MACE-MPA-0 (machine-learned potential) predicts that Mo2N (space group P-31m) has a mean atomic volume of 12.4 Å^3/atom. As measured, Mo2N (I41/amd) has a volume of 11.76 Å³/atom (diffraction).
PBEsol predicts that CoZn2O3 (space group Cm) has a mean atomic volume of 11.6 Å^3/atom.
PBE predicts that ilmenite NaBiO$_3$ (space group R$\bar{3}$) (at 4.5 GPa) has a volumetric strain of -7.025 %.
r2SCAN gives GeSiO4 (space group Pmn21) (+1.5% shear strain between [001] and [100]) a computed bandgap of 3.88 eV.
PBEsol gives Ga$_2$BSbAs$_2$ (space group P3m1) a conduction-band effective mass of 0.20 mₑ.
PBEsol predicts that PdNi$_3$Si$_2$ (space group P$\bar{3}$m1) has a N(E) within ~0.2 eV of E$_F$ of 0.563 states/eV per atom.
PBE+D3(BJ) gives In$_4$Se$_3$S (space group R3m) (at 2 GPa) a volumetric strain of -5.563 %.
PBEsol predicts that WHf2SiO8 (space group P3m1) has a unit-cell edge length a of 5.900 angstrom, a c-axis lattice parameter of 10.14 angstrom, a mass density of 3.787 g cm⁻³, an avg. NN distance r$_{NN}$ of 1.777 angstrom, a shortest W–X distance (X in the first shell) of 1.854 angstrom and a longest W–X distance (X = first-shell neighbor) of 1.875 angstrom.
PBEsol predicts that Sr$_2$TiSnO$_6$ (space group I4/m) (+1.6% uniaxial strain along [001]) has a mean atomic volume of 12.6 Å^3/atom.
LDA predicts that Sr$_2$MgBiO$_6$ (space group Fm$\bar{3}$m) has a mean atomic volume of 13.2 Å^3/atom.
RPBE predicts that TiMoN (space group I$\bar{4}$m2) has a N(E) within ~0.2 eV of E$_F$ of 0.543 states/eV per atom.
PET-OMat-S (machine-learned potential) predicts that GeSi6C7 (space group R3m) (remark: without LO-TO splitting) has a top zone-centre optical mode of 907 1/cm.
PBE gives Fe$_2$GaO$_4$ (space group Imma) (+2.4% biaxial strain in the (001) plane, other dimensions held) a largest atomic spin magnetic moment of 3.348 Bohr magnetons, a strain energy of 12.70 meV atom⁻¹ and a mean biaxial stress (tension positive) of 7.421 GPa.
LDA gives Al4PAs3 (space group R3m) a lowest optical phonon frequency at Γ (imaginary shown as negative) of 60.04 1/cm.
SCAN predicts that In$_4$GaP$_4$As (space group Imm2) has a harmonic average of the effective mass of holes over crystal directions of 0.148 mₑ.
PBE gives Ag$_3$In$_3$Pb$_2$ (space group Pmm2) (at 4 GPa) a unit-cell edge length a of 4.594 angstrom, a b-axis length of 6.181 angstrom, a c-axis lattice parameter of 6.562 angstrom, a mass density of 9.645 g cm⁻³, an avg. NN distance r$_{NN}$ of 2.957 angstrom and a ⟨d⟩ from the Pb site to its 10 NNs of 3.256 angstrom.